Computed values

crystal; symmetry; system; functional; result; measured
Pt₄Zn₃Ge₅; P4̄3m; -; GGA-PBEsol; resistivity at 300 K of a square wire 8 nm wide 43.6 μΩ cm; -
ErOI; P4/nmm; -; r²SCAN+rVV10; "density 7.51 g/cm³; energy above competing phases -135 meV/atom"; -
KCuO₃; Pm3̄m; -; r²SCAN; "density 4.30 g/cm³; energy above competing phases 494 meV/atom; cohesive energy 3.09 eV/atom; states at Fermi level 0.92 per eV per atom"; -
ScCuP₂; P2₁/m; -; r²SCAN; "phonon-limited resistivity at 300 K along the best direction in r2SCAN 23.38 μΩ cm; ratio of the highest to the lowest resistivity by direction in r2SCAN 6.62; phonon-limited resistivity at 77 K by Ziman's formula in r2SCAN 3.89 μΩ cm; rise of the phonon-limited resistivity with temperature at 300 K 0.388 % per K; Drude lifetime of the electrons at 300 K in r2SCAN 13.3 fs; plasma energy in r2SCAN 3.16 eV"; -
hexagonal GeSb₂Te₄; -; -; HSE; calculated least direct gap 0.59 eV; -
2H-GaSb; -; -; HSE06+D3; calculated band gap 0.81 eV; GaSb (P63mc): band gap = 0.84 eV (nanostructure, monochromated valence EELS onset)
γ-PdCl2; P21/c; temperature: 300, bands: hse06, doping: 19; r²SCAN's bands fitted to HSE06's (with spin-orbit coupling); band gap of the bands used, in HSE06 with spin-orbit coupling, negative for an overlap 2.08 eV; -
SnWO₄; C2/c; -; HSE; net magnetic moment 0.00 μB/atom; -
double perovskite NaBa₂IO₆; -; -; HSE; calculated band gap 4.45 eV; -
AlB2-type ThSi₂; -; -; r²SCAN, from the optical spectrum; plasma energy of the free electrons 5.54 eV; -
Sr₂Bi₃Sb₃; P4mm; -; r²SCAN+rVV10; formation energy -0.48 eV/atom; -
Cs₂CaGeI₆; Amm2; -; r²SCAN+rVV10; formation energy -1.37 eV/atom; -